Formula	Symmetry	System	Functional	Result	experimental value
Heusler TiFe2Sn	Fm-3m	-0.5% biaxial strain in the (001) plane	DFT (PBEsol)	volume 13 Å³ per atom	unstrained TiFe2Sn (Fm-3m): volume = 13.96 Å³/atom (diffraction)
Al₂S₃	Cc, #9	in the unit cell of Al₂Se₃	GW (G0W0@PBE)	theoretical smallest direct gap 4.131 eV	unstrained Al2S3 (P61): band gap = 4.1 eV
Sr₂CuCl₄I₂	I4/mmm, #139	4.5 GPa	DFT-LDA	volume 27 Å³ per atom	-
TaNbCN	Cm, #8	-	MACE-MPA-0 (machine-learned potential)	shear modulus (Hill average) 152.5 GPa; Young's modulus (Hill average) 395.3 GPa; Poisson's ratio (Hill average) 0.296; longitudinal speed of sound in a polycrystal 6.827 km/s; transverse speed of sound in a polycrystal 3.673 km/s; elastic Debye temperature 548.7 K	-